Computed values

## ZrW₂TiSi₄ [Pm, no. 6]
MACE-MPA-0 (machine-learned potential) results
remark: doubtful: it relaxed to a cell whose proportions differ from the given one's by over 8%
volume: 15 Å³/atom

## rock-salt AgBr [Fm-3m], +1% biaxial strain in the (111) plane
GFN1-xTB (tight binding) results
volume: 25 Å³/atom
expt.: unstrained AgBr (Fm-3m): volume 24.04 Å³/atom (diffraction)

## Ba₂ZrSnO₆ [P4/mmm, no. 123], under uniaxial strain of +0.5% in the [100] direction
rigid-ion Morse (force field) results
energy relative to the unstrained cell: 0.317 meV/atom
uniaxial stress, positive in tension: 1.392 GPa

## BaSnS₂ [P2₁/c, no. 14], under uniaxial strain of +2% in the [010] direction
DFT (r2SCAN) results
hole mass (harmonic mean over directions): 0.494 m_e
energy relative to the unstrained cell: 1.441 meV/atom
uniaxial stress, positive in tension: 0.754 GPa

## CoAl₃ [P4/mmm, no. 123], +1.6% equibiaxial strain in (001)
MEAM (force field) results
remark: without LO-TO splitting
highest zone-center phonon frequency: 341 cm-1

## Cr₂Si [P3̄m1, no. 164]
DFT-PBEsol results
remark: doubtful
net magnetic moment: 0.6 μB/atom

## B7P3Sb4 [R3m]
DFT-PBEsol results
formation energy: 0.2 eV/atom

## Pt₃Cd₃Ga₂ [Pmm2, no. 25]
DFT-PBE results
lattice constant a: 4.162 Å
lattice constant b: 7.327 Å
lattice constant c: 4.895 Å
density: 11.81 g/cm³
mean distance to the nearest neighbour: 2.623 Å

## Ba2AlSbO6 [P4/mmm]
DFT (r2SCAN) results
remark: doubtful
hole mass (harmonic mean over directions): 1.437 m_e

## V₅CN₄ [R3̄m, no. 166], at 6 gigapascals
DFT-PBEsol results
density of states within about 0.2 eV of the Fermi level: 0.709 states/eV per atom

## In₄AsSb₃ [P3m1, no. 156]
DFT-PBE results
formation energy: -0.1 eV/atom

## SrBaZr2O6 [P4/mmm], -0.75% uniaxial strain along [100]
DFT (r2SCAN) results
volume: 15 Å³/atom

## Na₂CoSi₂O₆ [Fdd2, no. 43]
DFT (r2SCAN) results
net magnetic moment: 0.3 μB/atom

## Mg₂Pb₂TeSe₃ [R3m, no. 160]
DFT-PBEsol results
hole mass (harmonic mean over directions): 0.594 m_e

## PbGe₃ [P4̄m2, no. 115], fixed SnGe₃ cell
WC results
remark: doubtful
density of states within about 0.2 eV of the Fermi level: 0.089 states/eV per atom

## TiSi₂O₆ [C2, no. 5]
DFT (r2SCAN) results
volume: 14 Å³/atom